First-principles data

In2Al3As3P2 (space group Imm2), at 2 GPa
functional: CHGNet 0.3.0 (machine-learned potential)
volume: 23.8 Å³/atom

Zr-Ti-Au compound Zr2TiAu (space group P4/mmm)
functional: HSE
volume: 20.0 Å³/atom

titanium vanadium silicide (Ti2VSi3) (space group Amm2), at a pressure of 8 GPa
functional: r²SCAN
volume: 13.2 Å³/atom

Ti6GaN (space group R-3)
functional: vdW-DF3-opt1
volume: 14.8 Å³/atom

silver scandium fluoride (Ag2ScF5) (space group Immm)
functional: GGA-PBEsol
volume: 14.2 Å³/atom

sodium nitride (NaN3) (space group I4/mcm)
functional: GGA-PBEsol
volume: 12.5 Å³/atom

GaNaSSe (space group I2_12_12_1)
functional: HSE
volume: 24.7 Å³/atom

MoCo6Ga (space group P4/mmm)
functional: HSE
volume: 10.8 Å³/atom

tantalum molybdenum nitride (Ta2MoN3) (space group R32)
functional: r²SCAN
volume: 10.5 Å³/atom

Al2AsB2P3 (space group P3m1)
functional: BEEF-vdW
volume: 16.7 Å³/atom

Ti2HfZn (space group I4/mmm)
functional: r2SCAN+SOC
volume: 17.3 Å³/atom

Sc6AlGaSi4 (space group C2/m), -1.6% biaxial strain in the (001) plane
functional: PET-OMAD-S (machine-learned potential)
volume: 17.8 Å³/atom

BaSiO3 (space group R-3m), +1.2% biaxial strain in the (11-20) plane
functional: PET-OMat-S (machine-learned potential)
volume: 12.5 Å³/atom

C3Si5 (space group Amm2), at a pressure of 12 GPa
functional: GGA-PBEsol
volume: 11.3 Å³/atom

Te (space group P3_121), uniaxially strained by +1% along [0001]
functional: PBEsol+D3
remark: doubtful: it relaxed to a cell whose proportions differ from the given one's by over 8%
volume: 31.0 Å³/atom
experiment: unstrained Te (P3221): volume 33.77 Å³/atom (diffraction)

LiK2BiBr6 (space group R3)
functional: r²SCAN
volume: 33.1 Å³/atom

W-Pt-Cu compound WPt2Cu (space group P4/mmm)
functional: HISS+SOC
volume: 14.2 Å³/atom

AlAsSi (space group Cm)
functional: PET-OMAD-S (machine-learned potential)
volume: 22.0 Å³/atom

Ni-Pd-In-Sn compound Ni3Pd3In2Sn4 (space group Imm2)
functional: r2SCAN+rVV10
volume: 18.6 Å³/atom

AlB3GaN5 (space group R3m), at a pressure of 5 GPa
functional: PET-OMAD-S (machine-learned potential)
volume: 7.7 Å³/atom

Ti-Mo compound TiMo7 (space group P4/mmm), (001) in-plane biaxial strain of -3%
functional: PET-OMat-S (machine-learned potential)
volume: 15.2 Å³/atom

potassium platinum arsenide (KPt2As2) (space group I4/mmm)
functional: r2SCAN+rVV10
volume: 22.3 Å³/atom

Al4As4In3P3 (space group R3m)
functional: PET-OMAD-S (machine-learned potential)
volume: 23.9 Å³/atom

H2LaO2Y (space group P-4m2), (2+2) SL
functional: LDA
volume: 13.0 Å³/atom

CaYS2 (space group R-3m)
functional: r²SCAN
volume: 21.9 Å³/atom

strontium aluminum vanadium oxide (Sr2AlVO6) (space group Fm-3m)
functional: r²SCAN
volume: 10.9 Å³/atom

titanium iron nickel silicide (TiFeNiSi2) (space group I-4m2)
functional: optPBE-vdW
volume: 13.2 Å³/atom

Cu3Au-type Pt3Sn
functional: GGA-PBEsol
volume: 16.1 Å³/atom
experiment: volume 16.00 Å³/atom (diffraction)

calcium silver selenide (CaAg2Se2) (space group I4/mmm)
functional: MS0
volume: 22.1 Å³/atom

Se (space group P3_121)
functional: rev-vdW-DF2
volume: 25.2 Å³/atom
experiment: volume 27.10 Å³/atom (diffraction)

HfRu2Ga (space group P4/mmm)
functional: LDA
volume: 14.5 Å³/atom

Bi2SSb2SeTe4 (space group P2/m)
functional: LDA
volume: 29.9 Å³/atom